Simulation summary

With r²SCANh, we obtain for ZnP2 [Pna21] a calculated Eg^dir of 2.55 eV and a ρ_calc of 3.58 g/cm³. In experiments on ZnP2 (P43212), the smallest direct gap is 2.46 eV (at an unstated temperature). In experiments on ZnP2 (phase not stated), the density is 3.51 g/cm³.
With r²SCAN+rVV10, we obtain for ThCe3SrBa2RaAs8 [C2/m] a bulk modulus B of 59 GPa.
With Boltzmann equation in the hybrid HSE06, we obtain for Ta4Cu2O11 [C2221] a κC/(κP + κC) at room temperature (phonon BTE, HSE06) of 24.89 %, a HSE06 average phonon linewidth-to-frequency ratio at room temperature of 2.7 % and a HSE06 lattice thermal conductivity κ_lat at room temperature, averaged over x, y and z of 2.55 W/m-K.
With DFT-PBEsol, we obtain for YAu2Be2 [P4/nmm] a net magnetization of 0.00 μB/atom.